tetragonal Cu2CdGeTe4 [I-42m], under an applied pressure of 4 GPa
functional: DFT-PBEsol
volume: 26 Å³/atom

tetragonal hafnium zirconium selenide HfZr3Se8 [P-4m2]
functional: r²SCAN+D3(BJ)
volume: 24 Å³/atom

tetragonal scandium gallium aluminum phosphide ScGaAl2P4 [P4/mmm], +2% biaxial strain parallel to (001)
functional: MACE-MPA-0 (machine-learned potential)
volume: 18 Å³/atom

rock-salt hafnium nitride [Fm-3m]
functional: rev-vdW-DF2
volume: 12 Å³/atom
experiment: volume = 11.53 Å³/atom (diffraction)

MgTbCo [Pnma]
functional: DFT-PBE
volume: 20 Å³/atom

hexagonal Hg-Bi compound HgBi2 [P6/mmm]
functional: PET-OMAD-S (machine-learned potential)
volume: 29 Å³/atom

tetragonal calcium tin zirconium oxide CaSnZr2O6 [P4/mmm]
functional: DFT-PBE
volume: 14 Å³/atom

trigonal indium gallium selenide InGa3Se4 [P3m1], ε_[11-20] = +2.4%, uniaxial
functional: PET-OMAD-S+D3(BJ) (machine-learned potential)
volume: 24 Å³/atom